PBEsol gives In6Se7 (space group P21/m, monoclinic) (uniaxially strained by +1.6% along [010]) an energy relative to the unstrained cell of 1.152 meV/atom and a uniaxial stress, positive in tension of 0.915 GPa.
GFN1-xTB (tight binding) predicts that 8H-carborundum (uniaxially strained by +1% along [1-100]) has an energy relative to the unstrained cell of 1.231 meV/atom and a uniaxial stress, positive in tension of 3.489 GPa.
GFN1-xTB (tight binding) gives Sn2Si6C5Ge3 (space group P3m1, trigonal) a density of states within about 0.4 eV of the Fermi level of 0.134 states/eV per atom.
PBE gives NaLiNb2Se6 (space group R3) a formation energy of -0.7 eV/atom.
HSE06 predicts that InCrO3 (space group Pna21, orthorhombic) (ferromagnetic order) has a largest spin moment on one atom of 2.916 μB. In the lab, InCrO3 (Pnma) shows an ordered moment of 2.5 μB (for Cr, 1.5 K, neutron powder diffraction).
PBE+SOC predicts that In2BAs3 (space group P3m1, trigonal) (fixed Ga2BAs3 cell) has a calculated band gap of 0.0 eV.
PET-OMAD-S (machine-learned potential) gives TiRuV4W2O20 (space group Pm, monoclinic) a volume of 15 Å³/atom.
PBE gives spinel cadmium indium selenide a density of 5.681 g/cm³, a mean distance to the nearest neighbour of 2.714 Å, a lattice constant a of 11.54 Å and a mean distance from the In site to its 6 nearest neighbours of 2.782 Å. In the lab, CdIn2Se4 (tetragonal pseudocubic, P-42m) shows a density of 5.54 g/cm³.
revPBE predicts that MnPdNi6 (space group P4/mmm) (remark: doubtful: it includes the strain energy of another functional's geometry) has a formation energy of 0.0 eV/atom.
r2SCAN predicts that CaSrHf2O6 (space group Amm2, orthorhombic) (remark: doubtful) has a hole mass (harmonic mean over directions) of 1.804 m_e.
PBEsol predicts that Cu2S (space group Pn-3m) has an electron effective mass of 0.21 m_e.
PET-OMat-S (machine-learned potential) gives Ta2NbCN2 (space group Pm, monoclinic) (-1.5% (100) biaxial strain) a volume of 12 Å³/atom.
PBEsol gives Li12Sc4SO11 (space group Amm2, orthorhombic) (fixed Li12Mn4SO11 cell) a mean distance to the nearest neighbour of 1.895 Å and a mean distance from the Sc site to its 4 nearest neighbours of 2.040 Å.
MACE-MPA-0 (machine-learned potential) predicts that HfZr2NbO8 (space group P-4m2, tetragonal) (biaxially strained by -3% in the (110) plane, cell otherwise fixed) has an energy relative to the unstrained cell of 32.64 meV/atom and a mean in-plane stress, positive in tension of -16.27 GPa.
PBE gives magnesium tin nitride (MgSnN2) (space group R-3m, rhombohedral) a volume of 11 Å³/atom.
PBEsol gives GaAlB2N4 (space group Amm2, orthorhombic) a formation energy of -0.9 eV/atom.